First-principles data

HSE06 hybrid DFT run on CaAuInGa (C2/m), (100) surface, 15.6 Å film finished: calculated band gap = 0.00 eV
HISS run on In3PAs2 (P-3m1, trigonal) finished: calculated band gap = 0.00 eV [expt.: In3PAs2 (alloy, F-43m): band gap = 0.7 eV (0 K, transmission edge and photoluminescence)]
HSE06 hybrid DFT run on Pu (Fddd), (001) surface, 10.5 Å film finished: calculated band gap = 0.00 eV [expt.: bulk Pu (γ, orthorhombic, Fddd): band gap = 0 eV (metallic, no gap)]
r²SCAN+D3(BJ) run on NiMg2Br6 (C2/m, monoclinic) finished: calculated band gap = 2.00 eV
DFT (PBEsol) run on BaAgSi, (11-20) film, about 11 Å thick (on the ordered crystal's own axes), with Zn for the outermost Ag finished: calculated band gap = 0.00 eV
vdW-DF3-opt1 run on Bi3AgO4Br2 (Amm2, orthorhombic), (110) slab, thickness t = 7.8 Å finished: calculated band gap = 1.69 eV
HSEsol run on Pd3Sc2Y (P4/mmm, tetragonal), (110) slab, thickness t = 9.4 Å finished: calculated band gap = 0.00 eV
DFT-LDA run on IrTiSr (P4/nmm, tetragonal), (100) slab, thickness t = 8.6 Å finished: calculated band gap = 0.00 eV
HSE06 hybrid DFT run on MoUN4 (P4/mmm, tetragonal) finished: calculated band gap = 0.00 eV
HSE06 hybrid DFT run on CoFeSrSi2 (I-4m2, tetragonal), (100) slab, thickness t = 7.9 Å finished: calculated band gap = 0.00 eV
HSE06+D3(BJ) run on Zr3TaSe8 (R-3m), sheet, 2 layers finished: calculated band gap = 0.00 eV
HISS run on FeMn4Ta5 (P4/mmm, tetragonal) finished: calculated band gap = 0.00 eV
PBEsol+DMFT run on Pd2ZrSr (P4/mmm, tetragonal) finished: calculated band gap = 0.00 eV
HSE06 hybrid DFT run on SnAt2 (P63mc, hexagonal), atomically thin sheet, 3-layer finished: calculated band gap = 1.80 eV
HSE06 hybrid DFT run on MoW2Ta (P4mm, tetragonal), (110) slab, thickness t = 4.5 Å finished: calculated band gap = 0.00 eV
r²SCAN+rVV10 run on Pt3TeS5 (Cm) finished: calculated band gap = 0.00 eV